Simulation summary

Q: What does PBEsol give for hexagonal InN?
A: The volume is 15.5 Å³ per atom.
In the lab, it shows a volume of 15.39 Å³/atom (diffraction).

Q: What does r²SCAN give for CaC2-type YC<sub>2</sub>(100) (9.1 Å film)?
A: The theoretical band gap is 0.00 eV.
When bulk YC2 (CaC2 type (C11a), body-centred tetragonal, I4/mmm) is measured, the band gap is 0 eV (a metal, no gap).

Task: estimate the PBEsol result for hexagonal NbC (space group P6<sub>3</sub>/mmc).
Answer: volume 11.0 Å³ per atom
Measurements on NbC (Fm-3m) find a volume of 11.16 Å³/atom (diffraction).

Task: estimate the SevenNet-l3i5+D3(BJ) (machine-learned potential) result for monoclinic Mg<sub>2</sub>SiGeN<sub>4</sub> (space group Pc).
Answer: volume 11.2 Å³ per atom

Q: What does PBEsol give for a (100) film of Zr4PtZn (about 11 Å thick ({001} on the underlying tetragonal axes), with Ti for the outermost Zr)?
A: The magnetic moment is 0.14 μB per atom.

Q: What does r2SCAN+D3(BJ)-ATM give for Al2In2P2AsSb (space group Pmm2)?
A: The bulk modulus is 69 GPa.

Task: estimate the PBE result for a silver substitutional on magnesium in rhombohedral MgZnGe<sub>2</sub>O<sub>6</sub> (space group R3) (1 in 4).
Answer: net spin moment of the cell 1 μB and largest spin moment on one atom 0.426 μB

Q: What does r²SCAN give for the (010) surface of NaCuO2 (space group C2/m) (4.2 Å film)?
A: The surface energy is 2.46 J/m².